Calculated properties

MgMo₃S₄ (#2), pH: 7 | a Pourbaix diagram (r2SCAN+rVV10, with tabulated energies of ions and oxides) | aqueous decomposition free energy ΔG_pbx at 1.23 V and pH 7 5.83 eV per atom | dissolved plus gaseous atom fraction on an O- and H-free basis (pH = 7, E = 1.23 V) 100 % | volume of oxygen-bearing solid decomposition products relative to the original volume at 1.23 V and pH 7 0.0
YAu3Ga2 (C2/m), pH: 7 | a Pourbaix diagram (r2SCAN, with tabulated energies of ions and oxides) | aqueous decomposition free energy ΔG_pbx at 1.23 V and pH 7 2.80 eV per atom | dissolved plus gaseous atom fraction on an O- and H-free basis (pH = 7, E = 1.23 V) 17 % | volume of oxygen-bearing solid decomposition products relative to the original volume at 1.23 V and pH 7 0.5